First-principles data

Measurements on CuGaSe2 (I-42d) find a band gap of 1.68 eV (chalcopyrite). At the an optimally tuned hybrid with spin-orbit coupling level, chalcopyrite CuGaSe₂ in No. 122 (at the r²SCAN equilibrium geometry) shows a calculated lowest direct bandgap of 1.39 eV. At the BLYP level, monoclinic Li₂SO₄·H₂O in No. 4 shows a calculated lowest direct bandgap of 5.51 eV. According to LC-ωPBE, pyrochlore Y2Ti2O7 in Fd-3m (on the r2SCAN structure) has a calculated lowest direct bandgap of 9.77 eV. Measurements on HgIn2Se4 (I-4) find a band gap of 1.58 eV (experimental column of Table 2). According to DD-r2SCANH with spin-orbit coupling, defect chalcopyrite HgIn₂Se₄ (r2SCAN+rVV10 optimized structure) has a calculated lowest direct bandgap of 1.53 eV.